Calculated properties

At the HSEsol level, Cu7AuIn8Te16 [I-4] shows a theoretical density of 6.28 g/cm3 and an energy above the convex hull of competing phases of 0 meV/atom.
At the r2SCAN meta-GGA level, a (111) slab of Pd-Au-Hg compound Pd2AuHg [Fm-3m] shows an electron work function of 4.64 eV.
According to r2SCAN meta-GGA, the Li-Mg-In compound Li3Mg4In [R-3m] has a computed energy band gap of 0.00 eV.
According to r²SCAN, from the Fermi surface, anti-CdI2-type Ti2O has a mean free-carrier plasma frequency ω_pl of 3.79 eV.
According to GGA-PBEsol, Ti2Sn [I4/mcm] has a cell volume per atom of 18.7 Å³ per atom. When Ti2Sn (P63/mmc) is measured, the volume is 17.81 Å³/atom (diffraction).
According to r2SCAN meta-GGA, the Pr-Au-In compound Pr3Au5In [Pmn21] has a cell volume per atom of 23.8 Å³ per atom.
According to the study of adsorption in HSE06 (starting from r²SCAN's structures), a (110) slab of Ga8As7P [F-43m] (remark: on one of two sides that nearly tie) has a HSE06 adsorption energy of CO of -0.25 eV.
At the r2SCAN meta-GGA level, a (110) slab of Mn-Co-Ga compound MnCoGa [I4mm] shows a specific surface energy of 1.57 J/m^2.
At the HSE06 hybrid DFT level, SnGeTe3 [P-31m] shows a computed energy band gap of 0.00 eV.
According to r2SCAN meta-GGA, the Fe-Co-Al compound Fe3CoAl4 [P4/mmm] has an E_form of -0.30 eV per atom.
At the r2SCAN meta-GGA level, TaRu3Ca2Ba6O18 [P3m1] shows a theoretical density of 6.21 g/cm3, an energy above the convex hull of competing phases of 10 meV/atom and a cohesion energy of 5.75 eV per atom.
At the GGA-PBEsol level, Sc3OsC4 (scandium osmium carbide) [Immm] shows an incompressibility of 206 GPa.
According to r2SCAN meta-GGA, orthorhombic CaCl2 [Pnnm] has a modulus of elasticity in shear of 14 GPa and a tensile modulus of 34 GPa.
According to r²SCAN+rVV10, Ta3MoS8 (tantalum molybdenum sulfide) [R3m] has a cell volume per atom of 19.1 Å³ per atom.
At the r2SCAN meta-GGA level, the Mg-Ta-Ir compound MgTaIr2 [Fm-3m] shows a net magnetization of 0.23 μB/atom.
According to r2SCAN meta-GGA, a (001) slab of BaNi3As2 (barium nickel arsenide) [C2/m] (non-spin-polarized) has a specific surface energy of 0.72 J/m^2.